Calculated properties

BeTe (space group P63mc), (11-20) surface / r²SCAN+rVV10 / surface energy σ 0.56 J/m^2
Ti₅Nb₄Pt₆B₁₈ (space group No. 166) / DFT (r2SCAN) (remark: the magnetic order is undecided) / magnetic moment per atom 0.01 μB/atom
CuZn₂AlS₄ (space group No. 121) / the study of doping limits (r²SCAN, against HSE06's band edges) / p-type doping limit above the VBM 0.42 eV / n-type pinning energy below the CBM 1.13 eV
HgMnTeO₆ (space group No. 149), (0001) facet, on: cation / r²SCAN+U / ΔE_ads(H₂O) at a metal/metalloid cation site -1.12 eV / ΔE_ads(NH₃) at a metal/metalloid cation site -1.64 eV / H₂O adsorption energy minus NH₃ adsorption energy on a metal/metalloid cation 0.52 eV
TaSbO4 (space group Pna21) / DD-r²SCANH with spin-orbit coupling / calculated bandgap 4.67 eV [measured: band gap 3.7 eV (powder, diffuse reflectance)]
ScSCl (space group No. 59) / vdW-DF3-opt2 / calculated direct band gap 1.91 eV
chalcopyrite lithium gallium ditelluride / r²SCAN+rVV10 / ρ 4.67 g cm⁻³ / energy relative to competing phases -20 meV/atom / cohesive energy of the solid 3.13 eV per atom
Ca₁₁ZrC₂₄ (space group No. 12) / r²SCANh / E_f -0.14 eV per atom
Ba₂₄LaO₂₅ (space group No. 166) / DFT (r2SCAN) / magnetic moment per atom 0.00 μB/atom
Cd₄(BH₄)Br₇ (space group No. 156) / r²SCAN+rVV10 / ρ 4.89 g cm⁻³ / cohesive energy of the solid 2.64 eV per atom
mercury(II) fluoride (space group No. 136) / hybrid DFT (HSE06) / magnetic moment per atom 0.00 μB/atom
TlCrGeSeS₃ (space group No. 11) / DFT (r2SCAN) (remark: the magnetic order is undecided) / maximum local moment m_max 2.74 μ_B / magnetic polarization J 0.22 T / energetic preference for ferromagnetism over the lowest-lying alternative ordering 1 meV per magnetic atom